Formula & Space group & System & Functional & Remark & Result & lab value \\
\hline
ThAg$_2$ & I4/mmm & - & the learned potential PET-MAD, at its own relaxed structure and not DFT's & - & volume V after geometry optimisation with a machine-learned force field 23.51 Å^3/atom; MLIP formation energy (MLIP-relaxed structures) -0.066 eV/atom; formation energy with respect to competing phases, with relaxations and energies from the same ML interatomic potential 111 meV per atom & ThAg2 (P6/mmm): volume = 22.65 Å³/atom (diffraction) \\
CdGeI & P$\bar{3}$m1 & - & r²SCAN+D4 & - & magnetic moment 0.00 μB/atom & - \\
60 nm of silicon doped with phosphorus to 1×10²¹ cm⁻³ over a background indium concentration of 1×10¹⁸ cm⁻³ following a 0.001 s anneal at 1250 °C with 3 times the interstitial density & - & - & our DFT code (PBEsol) & - & sheet resistivity 76.6 Ω/sq; electrically active surface concentration 42.6 10¹⁹ cm⁻³ & - \\
RbI$_7$ & P2$_1$/c & spin-paired calculation & r²SCAN+rVV10 & - & V/N 44.5 Å^3/atom & - \\
Pd$_7$Sb & Fm$\bar{3}$m & - & r²SCAN & - & V/N 15.5 Å^3/atom & - \\
CsSiN$_2$H & Cmce & - & r²SCAN+rVV10 & - & formation enthalpy -0.83 eV/atom & - \\
Lu3Si5 on Si, doped to 3 × 10²⁰ cm⁻³ & - & - & GGA-PBEsol & - & work of separation 2.77 J/m2 & - \\
Al$_3$BC$_3$ & P6$_3$/mmc & gap: HSE06, wavelength: 589, thickness: 500 & r²SCAN with independent particles and HSE06's gap, at long wavelengths & - & index of refraction n(λ → ∞) at the independent-particle level 2.43; independent-particle birefringence Δn in the long-wavelength limit 0.481 & - \\
RhCuGa$_2$ & Cmme & (100) surface plane & r²SCAN & - & surface energy per unit area 1.40 J/m2 & - \\
VV⁰ with Sn at two back sites in 3C-SiC strained by (−0.35%, −0.35%, +0.5%) & - & - & VASP (PBE) & - & D$_{ZFS}$ 1554 MHz; a$_{iso}$(¹³C) at C1 73.9 MHz; b(¹³C) at C1 19.7 MHz & - \\
WReSiB & Cmcm & - & r²SCAN & - & formation enthalpy -0.35 eV/atom & - \\
MoSe$_2$:As (N_As = 10^17.5 cm⁻³, T$_{growth}$ = 1025 °C, anion share = 0.35) & - & - & our DFT code (r²SCAN) & - & log10 p (cm^-3) 17.25; acceptor level above the valence band maximum 0.103 eV; log₁₀ of the solute saturation concentration in cm⁻³ 19.99; dopant supersaturation -0.844 eV & - \\
InSbO$_4$ & P2$_1$/c & (11$\bar{1}$) surface plane & band alignment in G0W0 (on r²SCAN's bands) & - & ionization energy (G0W0) 9.26 eV; one-shot GW electron affinity at the most stable facet 6.03 eV & - \\
SrCa$_2$Pd & Cmcm & - & BEEF-vdW & - & formation enthalpy -0.43 eV/atom & - \\
AlGaAsSb strained by +1.2% and capped with AlIn$_3$PAs$_3$, cation layer first & - & - & HSE06 with PBE spin-orbit shift and PBE potential alignment & positive if it keeps its carrier in the second material & VB offset 0.451 eV; ΔE$_c$ -0.161 eV & - \\
Cr$_2$UO$_9$ & P$\bar{1}$ & - & r²SCAN+rVV10 & - & V/N 15.3 Å^3/atom & - \\